First-principles data

Calculations on ZnTlAlSe3Te (P1) with HSE06 yield a theoretical band gap of 1.3 eV.
Calculations on InGa2B2P5 (R3m) (pressure: 1.5 GPa) with r²SCAN yield a theoretical band gap of 0.4 eV.
Calculations on CdGePBi (I212121) with r²SCAN+rVV10 yield a theoretical band gap of 0.0 eV.
With HSE06, we obtain for SnGe3Se8 (C2) a theoretical band gap of 2.2 eV.
In the lab, unstrained CdF2 (cubic fluorite, Fm-3m) shows a band gap of 8.0 eV. Calculations on fluorite CdF2 (Fm-3m) (-0.75% uniaxial strain along [111]) with GW (G0W0 from HSE06) yield a theoretical band gap of 6.5 eV.
Experimentally, CdZn3O4 (alloy, P63mc) has a band gap of 2.46 eV (film, near-band-edge luminescence). With GW (G0W0 from r²SCAN), we obtain for CdZn3O4 (P-4m2) a theoretical band gap of 1.5 eV.
With DD-RSH-CAM, we obtain for CsPbCl3 (cesium lead chloride) (R-3c) a theoretical band gap of 3.9 eV.
In experiments on CdZnSe2 (alloy, F-43m), the band gap is 2.1 eV (experimental value quoted from Adachi's 2009 compilation). With DD-r²SCANH, we obtain for CdZnSe2 (Pmc21) a theoretical band gap of 2.2 eV.
Calculations on AgCu2I4 (P-42m) (+2.4% (001) biaxial strain, out-of-plane dimension fixed) with HSE06 yield a theoretical band gap of 0.0 eV.
With HSE06, we obtain for NbTa2Mo5 (I4/mmm) a theoretical band gap of 0.0 eV.
As measured, unstrained Ba (Im-3m) has a band gap of 0 eV (a metal, no gap). Calculations on Ba (barium) (Im-3m) (+3% (001) biaxial strain, out-of-plane dimension fixed) with HSEsol yield a theoretical band gap of 0.0 eV.
With HLE16, we obtain for Al5P2AsSb2 (R3m) a theoretical band gap of 1.0 eV.
Calculations on AgAlSeTe (Cc) with DD-r²SCANH yield a theoretical band gap of 2.5 eV.
Calculations on Mg3Hg2SSe4 (R3m) with LDA (remark: doubtful: the gap is so narrow that the bands may be crossed or inverted) yield a theoretical band gap of 0.1 eV.
Calculations on AuSbO4 (I-4) with mBJ yield a theoretical band gap of 3.1 eV.
Calculations on Ti2Cr2C3 (C2/m) with HISS yield a theoretical band gap of 0.0 eV.
Calculations on WVO4 (Imm2) with HSE06 (remark: doubtful) yield a theoretical band gap of 1.0 eV.
With HSE06, we obtain for TiAl3-type TaNi3 (+2.4% isotropic strain within the (100) plane) a theoretical band gap of 0.0 eV.
With PBE0-1/3+SOC, we obtain for Mg2SeTe (I-42d) (+2.4% (001) biaxial strain, out-of-plane dimension fixed) a theoretical band gap of 4.0 eV.
Calculations on AuScS2 (R-3m) with HSE06 yield a theoretical band gap of 2.2 eV.
Calculations on ZnGa2SiN4 (Pmm2) with optPBE-vdW yield a theoretical band gap of 0.9 eV.
With rVV10, we obtain for RbKHgP (P63mc) a theoretical band gap of 0.0 eV.
Calculations on TiV4W (F-43m) (-1% isotropic strain within the (001) plane) with r²SCAN yield a theoretical band gap of 0.0 eV.
Calculations on BaCu2HfS4 (I222) (under uniaxial strain of +2.4% in the [100] direction, other dimensions fixed) with HSE06 yield a theoretical band gap of 2.4 eV.
With DSH, we obtain for BaAg2Te2 (I4/mmm) a theoretical band gap of 1.5 eV.
With vdW-DF3-opt2, we obtain for Ba2LaO3F (P4/nmm) a theoretical band gap of 2.4 eV.
With PBEsol, we obtain for CuGeBiTe (R3m) a theoretical band gap of 0.0 eV.
With HSE12, we obtain for IrRhPt10 (C2/m) a theoretical band gap of 0.0 eV.
With TPSSh, we obtain for HgZn3Se2Te2 (P3m1) (under uniaxial strain of +3% in the [11-20] direction, other dimensions fixed) a theoretical band gap of 0.4 eV.
Calculations on Mg5SSe4 (Immm) with r²SCANh+SOC yield a theoretical band gap of 3.0 eV.
Calculations on BaZnTe2O7 (Ama2) (-1% biaxial strain in the (001) plane) with optB88-vdW yield a theoretical band gap of 2.1 eV.
Calculations on Hg4Se2STe (Pm) with LDA yield a theoretical band gap of 0.0 eV.